- ScSiGeTaO$_8$ (I$\bar{4}$m2), (001) biaxial strain, ε = +1.6%: PBEsol theoretical band gap 3.71 eV
- In$_3$Ga$_2$AsSb$_4$ (Imm2): mTASK theoretical band gap 0.19 eV
- Ba$_3$SSe$_2$ (P$\bar{3}$m1): GW (G₀W₀@r2SCAN) theoretical band gap 3.43 eV
- MgCd$_3$Po$_4$ (P$\bar{4}$3m): HSE06 theoretical band gap 0.56 eV
- Ag$_4$TeO$_4$S (P2$_1$3), at a pressure of 20 GPa: HSE06 theoretical band gap 2.35 eV
- PtCo$_3$Ga$_4$ (R3), AFM, alternating (0001) planes: r2SCAN (remark: doubtful: the gap is so narrow that the bands may be crossed or inverted) theoretical band gap 0.07 eV
- CdGeI4 (C2/m), at 4 GPa: HSE06 theoretical band gap 2.36 eV
- Pt4Au2Se3S3 (P3m1): HSE06 theoretical band gap 0.00 eV
- Ta$_3$Mo$_4$ (R3m): PBEsol+DMFT theoretical band gap 0.00 eV
- BaAu4Bi4 (I4/m): r2SCAN theoretical band gap 0.00 eV
- Pb4SSe2Te (C2/m): HSE06 theoretical band gap 0.81 eV
- La$_4$NiPdSn$_8$ (Cm): r2SCAN theoretical band gap 0.00 eV
- Sc$_4$PbAsTe$_2$ (P2/m): vdW-DF-cx theoretical band gap 0.00 eV
- ZrB$_{12}$ (Fm$\bar{3}$m), (001) biaxial strain, ε = +1%: HSE06 theoretical band gap 0.00 eV [expt.: unstrained ZrB12 (Fm-3m): band gap 0 eV (a metal, no gap)]
- N (R$\bar{3}$c): HSE06+D3(BJ) theoretical band gap 9.40 eV [expt.: N2 (Pa-3): optical gap 8.5 eV (film, 6 K, VUV absorption)]
- LiAgHgTaTe4 (P222): HSE06 theoretical band gap 0.00 eV
- BaIrSn (P4/nmm), using the BaIrGe cell parameters: SOGGA (remark: doubtful: it relaxed to a cell whose proportions differ from the given one's by over 8%) theoretical band gap 0.00 eV
- Pd5AuC2 (C2): BLYP theoretical band gap 0.00 eV
- Ag$_2$CuAlSe$_4$ (I$\bar{4}$), +2.4% uniaxial strain parallel to [001]: PBEsol+DMFT theoretical band gap 0.00 eV
- TiCo$_7$ (Fm$\bar{3}$m), (001) biaxial strain, ε = -2.25%: r2SCAN (remark: doubtful) theoretical band gap 0.00 eV
- Hf$_4$CoNi$_3$Ge$_4$ (I$\bar{4}$2m), (001) biaxial strain, ε = +2%: HSE06 theoretical band gap 0.00 eV
- Si$_4$CSn$_2$Ge (P1), Cm-type order, 67% pairs of dissimilar atoms: HSE06 theoretical band gap 0.00 eV
- C$_8$O$_4$Se$_2$ (Pnnm), at a pressure of 1 GPa: revM11 theoretical band gap 7.05 eV
- PbGeTeO6 (P312): AM05 theoretical band gap 1.89 eV
- CuGaP$_2$Se$_6$ (P$\bar{3}$1c): GW (G₀W₀@HSE06) theoretical band gap 1.34 eV
- BaZnAsF (P4/nmm): HSEsol theoretical band gap 0.98 eV
- PdAg$_5$ (Cmmm): r2SCAN theoretical band gap 0.00 eV
- Sn6GeSi5 (P3m1): HSE06 theoretical band gap 0.00 eV
- ZrTaNb6 (Amm2): HSE06 theoretical band gap 0.00 eV
- MgCdSe$_2$ (R$\bar{3}$m): HSE06@PBE theoretical band gap 1.37 eV
- Pd$_3$Cu$_7$ (C2/m), -2.4% uniaxial strain parallel to [001]: HSE06 theoretical band gap 0.00 eV
- Ag$_2$Sc$_2$Te$_3$Se (Pc), using the Ag$_2$In$_2$Te$_3$Se cell parameters: HSE06 theoretical band gap 2.41 eV